r²SCAN gives CuTi2Sb2P in Cm, no. 8 a volume of 18.1 Å³ per atom.
HSE06 predicts that Na2HgS2 in I4/mmm, no. 139 has a volume of 26.4 Å³ per atom.
PET-OMat-S (machine-learned potential) gives SiSn in R-3m a volume of 27.6 Å³ per atom.
r²SCAN gives Y2ScCu3O6 in C2/m a volume of 14.4 Å³ per atom.
r²SCAN gives ordered In0.5Al0.5As0.5Sb0.5 in Pmm2, no. 25 (P = 0.5 GPa) a volume of 28.5 Å³ per atom.
r²SCAN+rVV10 gives germanium(II) selenide in I4/m, no. 87 a volume of 27.9 Å³ per atom. As measured, GeSe (Pnma) has a volume of 22.57 Å³/atom (diffraction).
optB88-vdW gives eta-AuSn4 in Ccce, no. 68 ((001) plane strained biaxially by +1.6%) a volume of 27.5 Å³ per atom. Experimentally, unstrained AuSn4 (Aea2) has a volume of 24.84 Å³/atom (diffraction).
LDA gives W3In in Pm-3n, no. 223 a volume of 16.1 Å³ per atom.
optPBE-vdW predicts that Sn2Se3 in C2/m has a volume of 27.5 Å³ per atom.
PBEsol predicts that SrLa3Al8 in P3m1 has a volume of 22.1 Å³ per atom.
r²SCAN+rVV10 predicts that V2S3 in R-3c (at 4 GPa) has a volume of 15.0 Å³ per atom.
PBEsol gives MgMo2Se4 in Fd-3m (remark: not the ground state) a volume of 22.9 Å³ per atom.
vdW-DF gives V5Zn in Cmmm a volume of 14.1 Å³ per atom.
PBEsol+D3 predicts that Ba2AuP in Fm-3m, no. 225 ((111) plane strained biaxially by +0.75%) has a volume of 29.1 Å³ per atom.
r²SCAN+rVV10 predicts that SnPt2S2Se4 in C2, no. 5 has a volume of 23.1 Å³ per atom.
HSE06+D3 gives Sb2S2Se in R-3m, no. 166 a volume of 25.4 Å³ per atom.